First-principles data

Calculations on NaYbS2 (space group R-3m) (uniaxial strain ∥ [0001]: -2%) with GGA-PBEsol (remark: 4f levels left out) yield a strain energy of 1.918 meV/atom and a σ (uniaxial, tension positive) of -1.325 GPa.
Calculations on Pb2HfTiO6 (space group Fm-3m) (+1.2% uniaxial strain along [110]) with SevenNet-0 (machine-learned potential) yield a strain energy of 0.876 meV/atom and a σ (uniaxial, tension positive) of 1.826 GPa.
Calculations on Ti2N2O (space group Cmc21) with GGA-PBEsol yield a cell parameter a of 10.03 Å, a unit-cell parameter b of 5.981 Å, a unit-cell edge length c of 5.427 Å, a mass per unit volume of 2.853 g/cc, a nearest-neighbor distance averaged over all atoms of 1.843 Å and a d_min(Ti–first shell) of 1.811 Å.
Calculations on tolbachite (CuCl2) (space group C2/m) with DFT-LDA yield a volume of 18.5 Å3/atom. Experimentally, it has a volume of 21.92 Å³/atom (diffraction).
With MACE-MPA-0 (machine-learned potential), we obtain for NbVNi6 (space group C2/m) a min. optical phonon freq. at Γ (imag. as negative) of 134.0 cm⁻¹.
Calculations on CdHgSe2 (space group R3m) (-3% biaxial strain in the (0001) plane) with r²SCAN yield a volume of 28.3 Å3/atom.
With PBE+D3(BJ), we obtain for AgGaOSe (space group Pmm2) (P = 2 GPa) a cell parameter a of 2.832 Å, a unit-cell parameter b of 3.825 Å, a unit-cell edge length c of 6.498 Å, a mass per unit volume of 6.429 g/cc, a nearest-neighbor distance averaged over all atoms of 2.129 Å and a mean distance between the gallium site and the 2 closest atoms of 1.923 Å.
Calculations on HfSi2O6 (space group C222) (with the lattice vectors of TiSi2O6) with GGA-PBEsol yield a calculated band gap of 4.97 eV.
With GGA-PBE, we obtain for B2 IrAl (space group Pm-3m) (at 7.5 GPa) a volume of 13.3 Å3/atom.
With GGA-PBE, we obtain for V6SnGe (space group Pm-3) a near-Fermi-level density of states (DOS, window half-width ≈ 0.2 eV) of 1.411 states/eV per atom.
With WC, we obtain for GaBP2 (space group P3m1) a volume of 15.9 Å3/atom.
Calculations on HfGeO4 (space group P-4m2) with AM05 yield a calculated minimum vertical band gap of 1.250 eV.
Calculations on Y2ScTaO7 (space group Cmmm) with GGA-PBE yield an electron effective mass m* of 0.81 m_0.
With GGA-PBE, we obtain for PdNiGe2 (space group Pmn21) (uniaxial strain ∥ [010]: +2%) a near-Fermi-level density of states (DOS, window half-width ≈ 0.2 eV) of 0.289 states/eV per atom.
With GGA-PBE, we obtain for GaAl3As4 (space group Pm) (+0.75% [001]/[100] shear strain) a directionally averaged hole effective mass (harmonic mean) of 0.212 m_0, a strain energy of 0.132 meV/atom and a shear stress τ of 0.239 GPa.
With GGA-PBE, we obtain for a sheet of MoTe2 (+4.8% uniaxial strain along a shortest lattice vector) an ionization potential (IP) of 4.86 eV.
With rev-vdW-DF2, we obtain for Ge2SbBiTe5 (space group P3m1) a mass per unit volume of 6.703 g/cc, a nearest-neighbor distance averaged over all atoms of 3.018 Å, a cell parameter a of 4.303 Å, a unit-cell edge length c of 17.21 Å and a mean distance between the bismuth site and the 6 closest atoms of 3.166 Å.
With GGA-PBE, we obtain for Ti4C3N (space group Pm-3m) a Poisson's ratio (Hill) of 0.199, a polycrystalline longitudinal sound velocity of 10.17 km s⁻¹, an aggregate shear-wave velocity VS of 6.234 km s⁻¹ and a Debye temperature from elastic wave velocities of 950.6 K.
Calculations on Zn2SnGeO6 (space group R3) with MACE-MPA-0+D3(BJ) (machine-learned potential) yield an isotropic shear modulus μ (Hill approximation) of 86.14 GPa, a Young's modulus E in the Hill approximation of 224.9 GPa, an elastic stiffness constant C11 of 337.7 GPa, an elastic stiffness constant C12 of 152.2 GPa, an elastic stiffness constant C13 of 124.3 GPa and an elastic stiffness constant C33 of 273.4 GPa.
With PET-MAD-S 1.6+D3(BJ) (machine-learned potential), we obtain for wurtzite CdTe (space group P63mc) an elastic stiffness constant C44 of 10.54 GPa, a Poisson's ratio (Hill) of 0.355, a polycrystalline longitudinal sound velocity of 3.147 km s⁻¹, an aggregate shear-wave velocity VS of 1.492 km s⁻¹ and a Debye temperature from elastic wave velocities of 153.5 K. Measurements on CdTe (zinc blende, F-43m) find a Debye temperature of 163 K (from elastic constants). Measurements on CdTe (zincblende, F-43m) find a Poisson's ratio of 0.41, a longitudinal speed of sound of 3.35 km/s and a transverse speed of sound of 1.7 km/s (300 K).
Calculations on Cu4SnN4 (space group P-43m) with GGA-PBEsol yield a ΔHf of 0.70 eV atom⁻¹.
With MACE-MPA-0 (machine-learned potential), we obtain for HfSnO4 (space group P4/mmm) a volume of 11.0 Å3/atom.
Calculations on KNaFeF4 (space group I4mm) (P = 6 GPa) with GGA-PBEsol yield a cell parameter a of 3.987 Å, a unit-cell edge length c of 11.77 Å, a mass per unit volume of 3.443 g/cc, a nearest-neighbor distance averaged over all atoms of 2.063 Å, a d_min(Na–first shell) of 2.234 Å and a longest Na–X distance (X = first-shell neighbor) of 2.833 Å.
With HSE, we obtain for CuTaO3 (space group Cmcm) a calculated minimum vertical band gap of 2.620 eV. In the lab, CuTaO3 (R-3c) shows a band gap of 2.23 eV (powder, diffuse reflectance).